Simulation summary

Calculations on intermetallic Sc2Nb2AuAg [P-1] (C2/m ordered phase) with PET-OMat-S (machine-learned potential) yield an average volume per atom of 19 A^3/atom.

Calculations on potassium lanthanum tin oxide (KLaSn2O6) [P4/mmm] (-1% (110) biaxial strain) with PBEsol+SOC yield an average volume per atom of 13 A^3/atom.

With EAM (force field), we obtain for intermetallic CoNiCu2 [Cmmm] an average volume per atom of 11 A^3/atom.

With PBE+D3(BJ), we obtain for vanadium tin selenide (VSnSe4) [P-3m1] (in the ferromagnetic phase) an average volume per atom of 22 A^3/atom.

With CHGNet 0.3.0 (machine-learned potential), we obtain for Hf3N2 [R3m] (+0.8% biaxial strain in the (10-10) plane) an average volume per atom of 14 A^3/atom.

Calculations on intermetallic AuAg [Pm-3m] with WC yield an average volume per atom of 17 A^3/atom.

Calculations on ZrNiSi2 [P4/mmm] with PET-OMat-S (machine-learned potential) yield an average volume per atom of 15 A^3/atom.

With PET-MAD-S 1.6 (machine-learned potential), we obtain for WMoN2 [P-6m2] an average volume per atom of 10 A^3/atom.

When unstrained Sb (R-3m) is measured, the volume is 29.96 Å³/atom (4 K, diffraction). With PET-MAD-S 1.6 (machine-learned potential), we obtain for gray antimony (Sb) (+1% (0001) biaxial strain) an average volume per atom of 32 A^3/atom.

With GGA-PBEsol, we obtain for titanium zirconium niobium silicide (TiZr2NbSi4) [Pmmm] (+2.4% (001) biaxial strain) an average volume per atom of 17 A^3/atom.

With r²SCAN, we obtain for WMo2C3 [P-6m2] (at 9 GPa) an average volume per atom of 10 A^3/atom.

With rev-vdW-DF2, we obtain for lead tin oxide (PbSn3O4) [Cm] an average volume per atom of 18 A^3/atom.

With PET-MAD-S 1.6 (machine-learned potential), we obtain for Y6ScAlN8 [P2/m] (+1% uniaxial strain along [100]) an average volume per atom of 14 A^3/atom.

With PET-OMAD-S (machine-learned potential), we obtain for Sr2MgWO6 (strontium magnesium tungstate) [I4/m] (-1% (001) biaxial strain) an average volume per atom of 12 A^3/atom.

With GGA-PBE, we obtain for calcium titanium ruthenium oxide (Ca2TiRuO6) [I4/m] an average volume per atom of 12 A^3/atom.

Calculations on Cd2Sb2O7 [Fd-3m] (+1% uniaxial strain along [001]) with PET-OMAD-S (machine-learned potential) yield an average volume per atom of 13 A^3/atom.